First-principles data

[TASK] beta-Li3N (P63/mmc): average electron effective mass = 0.38 m_0
[PBEsol+D3] AlB₂N₃ (I-4m2, #119): average electron effective mass = 0.43 m_0
[mBJ] cubic Cl₃CsSr (Pm-3m, #221): average electron effective mass = 0.79 m_0
[GGA-PBE] antifluorite Na₂Se, external pressure of 3 GPa: average electron effective mass = 0.24 m_0
[LAK] AlN₄Sc₃ (I4/mmm, #139), +1% equibiaxial strain in (001): average electron effective mass = 0.31 m_0
[GLLB-SC] PbSb2O6-type SrSb2O6 (P-31m): average electron effective mass = 0.50 m_0
[GGA-PBE] AlAs, +2% equibiaxial strain in (111): average electron effective mass = 0.33 m_0; vs expt.: unstrained AlAs (F-43m): electron mass 0.71 m_e (low temperature)
[LAK] hexagonal La₂O₂S, +2.4% equibiaxial strain in (0001): average electron effective mass = 1.01 m_0
[PBEsol+D3] ClLaO (P4/nmm, #129), external pressure of 3 GPa: average electron effective mass = 0.63 m_0
[PBE+D3(BJ)] rock-salt AgCl (Fm-3m, #225), external pressure of 4 GPa: average electron effective mass = 0.26 m_0; vs expt.: AgCl (Fm-3m) at ambient pressure: electron mass 0.302 m_e
[GGA-PBE] rock-salt SSr (Fm-3m, #225): average electron effective mass = 0.41 m_0
[DFT-LDA] LiS₂Y (R-3m, #166), lattice fixed to that of LiYSe₂: average electron effective mass = 0.52 m_0
[DFT-LDA] ClCs₄I₃ (Im-3m, #229): average electron effective mass = 0.47 m_0
[PBE+D3(BJ)] AlN, under biaxial strain of +1% in the (10-10) plane, other dimensions fixed: average electron effective mass = 0.31 m_0
[LDA (VWN)] InN₂Sc (R3m, #160): average electron effective mass = 0.21 m_0
[GGA-PBEsol] SrSe (Fm-3m), on the lattice of CaSe: average electron effective mass = 0.31 m_0
[DFT-LDA] AlB2N2P (I-4m2), -1.2% biaxial strain in the (001) plane: average electron effective mass = 0.32 m_0
[GGA-PBEsol] C₄Si₃Ti (P-4m2, #115), -1% equibiaxial strain in (001) (remark: doubtful): average electron effective mass = 0.80 m_0
[RPBE] Al₃P₂Sb (I-4m2, #119), under biaxial strain of +1.6% in the (001) plane, other dimensions fixed: average electron effective mass = 0.37 m_0
[mBJ] AlSb (F-43m): average electron effective mass = 0.32 m_0; vs expt.: electron mass 0.3 m_e (approximate)
[PBEsol+D3] MgSe₂Zn (P3m1, #156): average electron effective mass = 0.13 m_0
[SCAN] BaTe₃ (P-42₁m, #113) (remark: doubtful: this method may have relaxed the cell to another structure than the given one): average electron effective mass = 0.42 m_0
[r²SCAN] rhombohedral BaO₃Ti: average electron effective mass = 0.95 m_0; vs expt.: BaO3Ti (P4mm): electron mass 6.5 m_e
[WC] wurtzite BeO (P63mc), at 6 GPa: average electron effective mass = 0.56 m_0